CdHg3STe3 (space group Amm2, no. 38) | Stillinger-Weber (force field) (remark: without LO-TO splitting) | highest optical phonon frequency at Γ 334 1/cm
Al4As3BSb2 (space group Cm, no. 8) | MVS | calculated energy band gap 1.1 eV
AlIn3P2Sb2 (space group Cm, no. 8) | M06-SX | calculated minimum direct band gap 0.850 eV
MgO (space group P3m1, no. 156) | SevenNet-0 (machine-learned potential) | average volume per atom 12 Å^3/atom [experiment: MgO (Fm-3m): volume 9.35 Å³/atom (300 K, diffraction)]
ordered AlP0.875As0.125 (space group Fmm2, no. 42) | MGGAC | directionally averaged hole effective mass (harmonic mean) 0.405 m₀
Bi2F8Fe (space group C2/m, no. 12) | PBEsol | min. optical phonon freq. at Γ (imag. as negative) 71.74 1/cm
AlBiO3 (space group Pcca, no. 54) | PBEsol | isotropic shear modulus μ (Hill approximation) 49.31 GPa | VRH Young's modulus 126.3 GPa | νH 0.281 | longitudinal acoustic velocity (polycrystalline average) 4.765 km s⁻¹ | speed of sound (shear waves, polycrystal) 2.631 km s⁻¹
HfMo2Se6 (space group C2/m, no. 12) | TASK | mean density of states in a window of roughly ±0.2 eV centred on EF 0.238 states/eV per atom
CrMnNi6 (space group P4/mmm) | PET-OMat-S (machine-learned potential) | compression modulus 182 GPa
BiSnTe3 (space group R-3, no. 148) | HSE06+D3(BJ) | calculated energy band gap 0.4 eV
S6TaTi2 (space group C2/m, no. 12) | r2SCAN+rVV10 | mean density of states in a window of roughly ±0.2 eV centred on EF 0.387 states/eV per atom
C26H8Br2F14N2O4 (space group P-1), at 2 GPa | PBE0 | calculated energy band gap 3.2 eV
Ge2O7Sr3 (space group Cmcm, no. 63), with the lattice vectors of Sr3Sn2O7 | HSE06 | calculated energy band gap 2.2 eV
SiTi (space group Cmmm, no. 65) | GW (G0W0 from PBE) | calculated energy band gap 0.0 eV [experiment: SiTi (Pnma): band gap 0 eV (metallic, no gap)]
F8InNa2Ni (space group P2/m, no. 10) | MS1 | net magnetization 0.1 μB/atom
GeSc2Se4 (space group P1, no. 1), P1 ordering, 50% unlike pairs | r2SCAN | ΔEf -1.4 eV per atom
Al2Ga2NSb3 (space group Cm, no. 8) | r2SCAN+SOC | mean density of states in a window of roughly ±0.2 eV centred on EF 0.119 states/eV per atom
GeIn2O7Sn (space group Cm, no. 8) | HSE06 | ΔEf -1.7 eV per atom
Hf5MoC4N2 (space group C2/m) | r2SCAN | average volume per atom 12 Å^3/atom
HfAuZn4 (space group P6/mmm), -2.4% uniaxial strain along [0001] | PBEsol+SOC | mean density of states in a window of roughly ±0.2 eV centred on EF 0.359 states/eV per atom
Ag2Al7Y3 (space group R-3m, no. 166) | r2SCAN | unit cell dimension a 5.533 Å | unit-cell edge length c 26.23 Å | volumetric mass density 4.810 g/cm³ | average nearest-neighbor distance 2.808 Å [experiment: a = 5.543, c = 26.256 Å (polycrystal, powder XRD)]
BrCuEuS (space group P4/nmm, no. 129) | MS1 | net magnetization 1.7 μB/atom
O3RuSr (space group Pnma, no. 62) | r2SCAN | average volume per atom 12 Å^3/atom [experiment: volume 12.08 Å³/atom (diffraction)]
CaO6RuSb2 (space group R3, no. 146), uniaxial [0001] strain of -4.5%, laterally clamped | OFR2 | calculated energy band gap 0.0 eV
α-AlH3, at 5 gigapascals | MACE-MPA-0 (machine-learned potential) | average volume per atom 8 Å^3/atom [experiment: AlH3 (Pnnm) at ambient pressure: volume 9.52 Å³/atom (293 K, diffraction)]
CrPt2 (space group Cm, no. 8) | PBEsol (remark: doubtful) | average volume per atom 14 Å^3/atom
HoLa2O4Cl (space group P4/mmm) | r2SCAN | average volume per atom 18 Å^3/atom
MgMnO2 (space group P2_1/m, no. 11), shear strain of +1.5% between the [100] and [010] directions | rigid-ion Morse (force field) | E_strained − E_unstrained 0.612 meV/atom | shear stress τ 1.279 GPa
Rb4ZrTiAs4 (space group I222) | HSE06 | ΔEf -0.8 eV per atom
Pb3SnHf2O9 (space group P4/mmm), at 1.5 GPa | PET-MAD-S 1.6 (machine-learned potential) | average volume per atom 14 Å^3/atom
Pb7S6Se2Sn (space group C2/m, no. 12), biaxially strained by -1.5% in the (100) plane, cell otherwise fixed | PBEsol | E_strained − E_unstrained 4.498 meV/atom | average in-plane stress (tensile positive) -1.895 GPa
AlBiHRb (space group P3m1, no. 156) | LDA | me* 0.06 m₀